PBEsol+SOC run on Li₂MgCoN₂ in R3m, no. 160 (remark: not the ground state) finished: magnetization M = 0.34 μ_B/atom
mBEEF run on RuFe2ZnC in P4/mmm, +1.2% uniaxial strain along [001] finished: N(E) within ~0.2 eV of EF = 0.599 states/eV per atom, spin polarisation in the vicinity of the Fermi level = -55.48 %, largest local spin magnetic moment μ_spin = 2.317 μB, energy relative to the unstrained structure = 1.893 meV/atom, uniaxial normal stress (compression negative) = 4.540 GPa
LDA run on ZnBr3 in C2 finished: calculated min. direct gap = 2.320 eV
N12 run on In₄Al₂NAs₅ in P3m1, no. 156 finished: V/N = 23.8 A^3/atom
GGA-PBEsol run on Ba₂Co₃O₅ in Immm, no. 71 finished: E_form = -1.55 eV/atom
HSE06+D3 run on Hf3PtS2Se6 in P2/m, -1% uniaxial strain along [010] finished: V/N = 23.8 A^3/atom
r²SCAN run on MgCdAgInS₄ in Cm, no. 8, shear strain of +5.4% between the [001] and [010] directions finished: calculated band-gap energy = 0.84 eV
r²SCAN run on ZnInGeAs₃ in Cm, no. 8 finished: a-axis lattice constant = 13.59 Å, unit-cell parameter b = 4.101 Å, c-axis length = 5.827 Å, ρ_calc = 5.401 g/cm^3, nearest-neighbor distance averaged over all atoms = 2.465 Å, lattice angle β of the conventional cell = 115.3 degrees
SevenNet-0 (machine-learned potential) run on MnFeIr₂Co₂In₂ in I222, no. 23 finished: E_form = 0.00 eV/atom
GGA-PBEsol run on Ti₂Cu₇ in Fmmm, no. 69, using the Ti₂Co₇ cell parameters finished: nearest-neighbor distance averaged over all atoms = 2.322 Å, average Cu-site bond length (first coordination sphere) = 2.520 Å
r²SCAN run on La₂Ir₃GaSi₄ in P4̄m2, no. 115, at 6 GPa finished: N(E) within ~0.2 eV of EF = 0.578 states/eV per atom
DD-r2SCANH run on tantalum pentoxide in C2/m, no. 12, uniaxially strained by -2.4% along [100] finished: calculated min. direct gap = 5.827 eV; vs expt.: unstrained Ta2O5 (Amm2): band gap 4.0 eV (powder, diffuse reflectance)